We ran MACE-MPA-0 (machine-learned potential) on ordered Sn₀.₅Ge₀.₅O₂ (I4₁md) and found that its V/N is 11.2 Å³ per atom.
We ran PBEsol on the (001) facet of Ta₂NbC₃ (I4/mmm) (13.5 Å slab) (remark: doubtful: it includes the strain energy of another functional's geometry) and found that its specific surface energy is 1.81 J/m^2.
When the (010) facet of ordered Sc₀.₇₅Al₀.₂₅N (C2/m) (4.6 Å slab) is calculated with HSE03, the calculated bandgap is 1.13 eV.
We ran HSE06 on the (110) facet of zinc-blende HgS (16.7 Å slab) and found that its calculated bandgap is 1.04 eV. In the lab, HgS (F-43m) shows an optical gap of 0.54 eV (film, absorption edge from transmission and reflection).
We ran r²SCAN on rock-salt ScN (Fm3̄m) and found that its calculated minimum direct band gap is 1.313 eV. In experiments on it, the smallest direct gap is 2.1 eV (rock-salt).
We ran WC on the (112̄0) facet of hexagonal diamond Si (P6₃/mmc) (film thickness: 9.6 Å, termination: H) and found that its calculated minimum direct band gap is 1.578 eV. Experimentally, bulk Si (phase not stated) has a smallest direct gap of 3.4 eV (4.2 K, at the Γ point).
We ran PBEsol on SrCuSb (P6₃/mmc) and found that its mean density of states in a window of roughly ±0.4 eV centred on E_F is 0.247 states/eV per atom.
We ran PBEsol on AlB2-type HfB₂ and found that its mean density of states in a window of roughly ±0.4 eV centred on E_F is 0.088 states/eV per atom, its direction-averaged Drude plasma frequency is 4.744 eV, its bare in-plane plasma frequency ω_p,ab is 4.820 eV, its ħω_p,c is 4.588 eV, its direction-averaged resistivity scaling figure of merit (ρ_0λ) is 21.57 10⁻¹⁶ Ω m² and its in-plane ρ_0 × λ (⊥ c) is 20.92 10⁻¹⁶ Ω m².
When a 2D form of Pb₃SnO₄ (Pm) (layer number N = 1) is calculated with r²SCAN (remark: doubtful), the VBM depth below vacuum is 5.19 eV.
When Nb substituting for Ta (site 1 of 3) in TaVN2 (P-6) (16.7% Nb) is calculated with PBE, the mean density of states in a window of roughly ±0.4 eV centred on E_F is 0.243 states/eV per atom.
When the (101) facet of FeMn (P4/mmm) (7.9 Å slab) is calculated with PBEsol (remark: doubtful), the workfunction is 5.13 eV.
We ran PBE on ZrTa₂Si₉C₁₂ (P31m) and found that its mean density of states in a window of roughly ±0.4 eV centred on E_F is 0.230 states/eV per atom.
We ran PBE on the (112̄0) facet of Nb₂CN (P3m1) (9.9 Å slab) and found that its specific surface energy is 1.41 J/m^2.
When a neutral Te-on-Sb antisite in a sheet of BiSbSeTe2 (20-atom cell, from the pure elements) is calculated with PBE, the formation energy E_f is 1.05 eV.
We ran LDA on a sheet of CuI (P3m1) (3 layers) and found that its calculated minimum direct band gap is 1.747 eV. As measured, bulk CuI (F-43m) has a band gap of 3.0 eV.
We ran PBE on the (111) facet of Mn (Fm3̄m) (10.1 Å slab) (remark: doubtful) and found that its specific surface energy is 2.58 J/m^2.